{"formula": "CrCdAlF6", "sg": "P312", "xc": "hybrid DFT (HSE06)", "remark": "doubtful: two programs disagree under PBEsol", "c-axis lattice parameter [Å]": 5.377, "mean distance d_avg of the 6 nearest atoms from the Al site [Å]": 2.644}
{"formula": "KRb3Pt2H4", "sg": "P-4m2", "case": "uniaxial [100] strain of -1.6%", "xc": "DFT (r2SCAN)", "c-axis lattice parameter [Å]": 8.059, "D_calc [g cm⁻³]": 4.421, "average distance from each atom to its closest neighbor [Å]": 2.126, "minimum first-shell distance around H [Å]": 1.656, "longest H–neighbour distance in the first coordination sphere [Å]": 1.657, "mean transverse normal strain [%]": 0.512}
{"formula": "AgPbBr3", "sg": "Pm", "case": "-1.2% biaxial strain in the (001) plane", "xc": "DFT (r2SCAN)", "remark": "doubtful: two programs disagree under PBEsol", "c-axis lattice parameter [Å]": 7.497, "average distance from each atom to its closest neighbor [Å]": 2.811, "minimum first-shell distance around Br [Å]": 2.658, "longest Br–neighbour distance in the first coordination sphere [Å]": 3.088, "(001) out-of-plane strain [%]": 1.606}
{"formula": "SrMoF6", "sg": "I4/m", "case": "uniaxial [110] strain of -1%", "xc": "DFT (r2SCAN)", "c-axis lattice parameter [Å]": 8.744, "D_calc [g cm⁻³]": 3.014, "average distance from each atom to its closest neighbor [Å]": 2.008}
{"formula": "hexagonal boron nitride", "xc": "r2SCAN+rVV10", "remark": "doubtful", "c-axis lattice parameter [Å]": 6.526, "lab value": "a = 2.504, c = 6.666 Å (hexagonal (h-BN))"}
{"formula": "vanadium aluminum carbide MAX phase", "case": "uniaxial [11-20] strain of -2%", "xc": "DFT (r2SCAN)", "c-axis lattice parameter [Å]": 13.18, "D_calc [g cm⁻³]": 5.003, "average distance from each atom to its closest neighbor [Å]": 2.179, "minimum first-shell distance around C [Å]": 1.998, "longest C–neighbour distance in the first coordination sphere [Å]": 2.015, "mean transverse normal strain [%]": 0.432, "lab value": "unstrained V2AlC (211 MAX phase, P63/mmc): density = 4.8 g/cm³; unstrained V2AlC (P63/mmc): a = 2.91, c = 13.14 Å (powder, XRD)"}
{"formula": "VFeF6", "sg": "R-3", "case": "+2% (0001) biaxial strain", "xc": "DFT-PBEsol", "remark": "doubtful", "c-axis lattice parameter [Å]": 13.21, "(0001) out-of-plane strain [%]": -0.678}
{"formula": "Ba2Sc2P2N", "sg": "I4/mmm", "xc": "DFT-PBEsol", "remark": "doubtful", "c-axis lattice parameter [Å]": 19.61}
{"formula": "tellurium disulfide", "sg": "R-3m", "case": "uniaxial [11-20] strain of +1.2%", "xc": "HSE06+D3", "c-axis lattice parameter [Å]": 18.40, "D_calc [g cm⁻³]": 4.178, "average distance from each atom to its closest neighbor [Å]": 2.652, "minimum first-shell distance around S [Å]": 2.652, "longest S–neighbour distance in the first coordination sphere [Å]": 2.659, "mean transverse normal strain [%]": -0.309}
{"formula": "TiNiGa", "sg": "P-62m", "case": "-1% biaxial strain in the (10-10) plane", "xc": "DFT (r2SCAN)", "c-axis lattice parameter [Å]": 3.087, "D_calc [g cm⁻³]": 7.249, "average distance from each atom to its closest neighbor [Å]": 2.470, "minimum first-shell distance around Ga [Å]": 2.392, "longest Ga–neighbour distance in the first coordination sphere [Å]": 2.481, "(10-10) out-of-plane strain [%]": 0.827, "lab value": "unstrained TiNiGa (P-62m): a = 6.798, c = 3.167 Å (diffraction)"}
{"formula": "NiAs-type titanium(II) sulfide", "case": "-1.6% (10-10) biaxial strain", "xc": "DFT (r2SCAN)", "c-axis lattice parameter [Å]": 6.313, "D_calc [g cm⁻³]": 4.546, "average distance from each atom to its closest neighbor [Å]": 2.455, "minimum first-shell distance around S [Å]": 2.455, "longest S–neighbour distance in the first coordination sphere [Å]": 2.470, "(10-10) out-of-plane strain [%]": 1.679, "lab value": "unstrained TiS (P63/mmc): a = 3.3, c = 6.44 Å (diffraction); unstrained TiS (hexagonal, P63/mmc): density = 4.46 g/cm³ (theoretical density)"}
{"formula": "TiO", "sg": "P-62m", "case": "-1.6% biaxial strain in the (10-10) plane", "xc": "DFT (r2SCAN)", "c-axis lattice parameter [Å]": 2.822, "D_calc [g cm⁻³]": 5.279, "average distance from each atom to its closest neighbor [Å]": 1.995, "minimum first-shell distance around Ti [Å]": 1.949, "longest Ti–neighbour distance in the first coordination sphere [Å]": 2.087, "(10-10) out-of-plane strain [%]": 1.136, "lab value": "unstrained TiO (B1, Fm-3m): density = 4.98 g/cm³ (298 K); unstrained TiO (P-62m): a = 4.994, c = 2.877 Å (single crystal, X-ray diffraction)"}
{"formula": "chalcopyrite beryllium silicon nitride", "sg": "I-42d", "case": "+0.75% (100) biaxial strain", "xc": "DFT (r2SCAN)", "c-axis lattice parameter [Å]": 8.181, "D_calc [g cm⁻³]": 3.213, "average distance from each atom to its closest neighbor [Å]": 1.753, "minimum first-shell distance around Si [Å]": 1.745, "longest Si–neighbour distance in the first coordination sphere [Å]": 1.746, "(100) out-of-plane strain [%]": -0.603, "lab value": "unstrained BeSiN2 (wurtzite, P63mc): density = 3.24 g/cm³ (X-ray density)"}
{"formula": "In3Al2N4As", "sg": "R3m", "case": "-2% (10-10) biaxial strain", "xc": "DFT-PBEsol", "c-axis lattice parameter [Å]": 42.90, "D_calc [g cm⁻³]": 5.775, "average distance from each atom to its closest neighbor [Å]": 2.030, "minimum first-shell distance around In [Å]": 2.117, "longest In–neighbour distance in the first coordination sphere [Å]": 2.166, "(10-10) out-of-plane strain [%]": 1.899}
{"formula": "Zr2TiCu", "sg": "P4/mmm", "case": "+2% (100) biaxial strain", "xc": "DFT (r2SCAN)", "c-axis lattice parameter [Å]": 7.961, "D_calc [g cm⁻³]": 6.366, "average distance from each atom to its closest neighbor [Å]": 2.921, "minimum first-shell distance around Cu [Å]": 2.879, "longest Cu–neighbour distance in the first coordination sphere [Å]": 3.160, "(100) out-of-plane strain [%]": -1.625}
{"formula": "YIrAl", "sg": "P-62m", "xc": "DFT-PBEsol", "remark": "doubtful", "c-axis lattice parameter [Å]": 4.035}
{"formula": "hexagonal InGaO3", "sg": "P63/mmc", "case": "-0.75% uniaxial strain along [11-20]", "xc": "DFT (r2SCAN)", "c-axis lattice parameter [Å]": 12.07, "D_calc [g cm⁻³]": 6.729, "average distance from each atom to its closest neighbor [Å]": 1.985, "minimum first-shell distance around In [Å]": 2.183, "longest In–neighbour distance in the first coordination sphere [Å]": 2.192, "mean transverse normal strain [%]": 0.258, "lab value": "unstrained InGaO3 (P63/mmc): a = 3.31, c = 12.039 Å (diffraction)"}
{"formula": "Nb4W", "sg": "I4/m", "case": "+0.75% (001) biaxial strain", "xc": "DFT-PBEsol", "c-axis lattice parameter [Å]": 3.251, "D_calc [g cm⁻³]": 10.74, "average distance from each atom to its closest neighbor [Å]": 2.782, "minimum first-shell distance around Nb [Å]": 2.771, "longest Nb–neighbour distance in the first coordination sphere [Å]": 3.311, "(001) out-of-plane strain [%]": -0.907}
{"formula": "MgHg3O4", "sg": "I4/mmm", "xc": "DFT (r2SCAN)", "remark": "doubtful", "c-axis lattice parameter [Å]": 10.45}
{"formula": "RbBrF6", "sg": "R-3m", "case": "-1.5% biaxial strain in the (10-10) plane", "xc": "hybrid DFT (HSE06)", "c-axis lattice parameter [Å]": 7.690, "D_calc [g cm⁻³]": 3.352, "average distance from each atom to its closest neighbor [Å]": 2.005, "minimum first-shell distance around F [Å]": 1.859, "longest F–neighbour distance in the first coordination sphere [Å]": 1.860, "(10-10) out-of-plane strain [%]": 1.397}
{"formula": "SrNi2Si2N", "sg": "I4/mmm", "case": "uniaxial [100] strain of +1%", "xc": "DFT (r2SCAN)", "c-axis lattice parameter [Å]": 11.78, "D_calc [g cm⁻³]": 5.249, "average distance from each atom to its closest neighbor [Å]": 2.073, "minimum first-shell distance around N [Å]": 1.727, "longest N–neighbour distance in the first coordination sphere [Å]": 1.727, "mean transverse normal strain [%]": -0.283}
{"formula": "CaLaPrZn", "sg": "I4/mmm", "xc": "DFT-PBEsol", "remark": "doubtful", "c-axis lattice parameter [Å]": 17.09}
{"formula": "Cd2TaAlB8", "sg": "P6/mmm", "xc": "DFT (r2SCAN)", "remark": "doubtful", "c-axis lattice parameter [Å]": 15.03, "mean distance d_avg of the 12 nearest atoms from the Cd site [Å]": 2.789}
{"formula": "CaS", "sg": "P63/mmc", "case": "+1% uniaxial strain along [11-20]", "xc": "DFT (r2SCAN)", "c-axis lattice parameter [Å]": 6.900, "D_calc [g cm⁻³]": 2.535, "average distance from each atom to its closest neighbor [Å]": 2.866, "minimum first-shell distance around S [Å]": 2.866, "longest S–neighbour distance in the first coordination sphere [Å]": 2.875, "mean transverse normal strain [%]": -0.224, "lab value": "unstrained CaS (oldhamite, cubic, Fm-3m): density = 2.58 g/cm³"}